| Formula | Symmetry | Case | experimental value | Method | Mean atomic volume [Å3/atom] |
|---|---|---|---|---|---|
| SnHf$_{3}$O$_{4}$H$_{6}$ | Fm$\bar{3}$m | at 12 GPa | - | SevenNet-0 (machine-learned potential) | 9.8 |
| TiCu | P$\bar{6}$m2 | - | TiCu (P4/mmm): volume 14.08 Å³/atom (diffraction) | PBEsol | 13.8 |
| W2O5 | Cmmm | - | - | optB88-vdW | 12.9 |
| PtCu$_{2}$Al$_{2}$ | R3m | - | - | PBE | 14.2 |
| CsCl-type nickel monoaluminide | - | at 1.5 GPa | NiAl (Pm-3m) at ambient pressure: volume 11.96 Å³/atom (diffraction) | PBEsol | 11.6 |
| HfSiC2 | P63mc | -2.25% biaxial strain in the (0001) plane | - | PBEsol | 12.6 |
| ceria (CeO2) | Fm-3m | - | volume 13.20 Å³/atom (diffraction) | PBEsol | 13.2 |
| alpha-quartz silica | - | +2% [0001] uniaxial strain | unstrained SiO2 (P3221): volume 12.56 Å³/atom (diffraction) | non-SCC DFTB (tight binding) | 12.5 |
| Si2N2O | Cmc21 | +1% biaxial strain in the (001) plane | unstrained Si2N2O (Cmc21): volume 11.82 Å³/atom (diffraction) | PBE+D3(BJ) | 12.0 |
| normal spinel Mg2SnO4 | Fd-3m | - | - | MACE-MPA-0 (machine-learned potential) | 11.6 |
| ordered AlP$_{0.5}$As$_{0.5}$ | P3m1 | +3% isotropic strain within the (0001) plane | - | PBEsol | 22.6 |
| CuAl | R-3m | - | CuAl (C2/m): volume 14.03 Å³/atom (diffraction) | PBEsol | 13.4 |
| Mg$_{4}$PbP$_{2}$Bi$_{2}$ | P4/mmm | - | - | MACE-MPA-0 (machine-learned potential) | 28.7 |
| ordered Si$_{0.5}$Sn$_{0.5}$ | Fm$\bar{3}$m | - | - | PBEsol | 21.7 |
| ordered LaTa$_{0.5}$Nb$_{0.5}$O$_{4}$ | C2 | - | - | r2SCAN | 13.8 |
| KNiVF$_{6}$ | Imma | - | - | PBE+U | 15.7 |
| In3Ag5O4 | Cm | at 10 GPa | - | PBEsol | 15.9 |
| Ga$_{2}$ScN$_{3}$ | P6$_{3}$mc | +0.8% [11$\bar{2}$0] uniaxial strain | - | CHGNet 0.3.0+D3(BJ) (machine-learned potential) | 12.4 |
| lead zirconate | Amm2 | - | volume 14.36 Å³/atom (diffraction) | PET-OMat-S (machine-learned potential) | 15.0 |
| AlB5N6 | P-62m | at 0.5 GPa | - | GFN1-xTB (tight binding) | 9.9 |
| ordered In$_{0.4}$Ga$_{0.2}$Al$_{0.4}$P | R3m | +1.2% [1$\bar{1}$00] uniaxial strain | - | SevenNet-l3i5 (machine-learned potential) | 23.0 |
| ordered Ga$_{0.5}$Al$_{0.5}$N | R3m | +1.5% [11$\bar{2}$0] uniaxial strain | - | SevenNet-0+D3(BJ) (machine-learned potential) | 11.0 |
| Pb$_{2}$BiAsS$_{6}$ | C2/m | - | - | PBE | 25.1 |
| Zn$_{3}$WN$_{4}$ | Pm | - | - | PBEsol | 12.4 |
| AuInO$_{2}$ | R$\bar{3}$m | -3% [11$\bar{2}$0] uniaxial strain | - | PBEsol | 14.5 |
| TiSi$_{2}$O$_{6}$ | C222 | -1% [100] uniaxial strain | - | rigid-ion Morse (force field) | 15.5 |
| NbP | Fm-3m | - | - | PET-OMAD-S (machine-learned potential) | 15.9 |
| CsPbI$_{2}$Br | P4/mmm | at 4 GPa | CsPbI2Br (P21/m) at ambient pressure: volume 48.16 Å³/atom (295 K, diffraction) | PET-MAD-S 1.6 (machine-learned potential) | 40.8 |
| ordered Hf$_{0.25}$Ti$_{0.25}$Zr$_{0.5}$O$_{2}$ | P$\bar{4}$2m | -3% [001] uniaxial strain | - | PBEsol | 10.5 |
| antifluorite magnesium plumbide | - | - | volume 26.62 Å³/atom (diffraction) | PBE | 27.5 |
| KGeAsCl2 | P-6m2 | - | - | LDA | 27.0 |
| Ti$_{3}$VO$_{6}$ | Pm | +1% [010] uniaxial strain | - | PBEsol | 10.5 |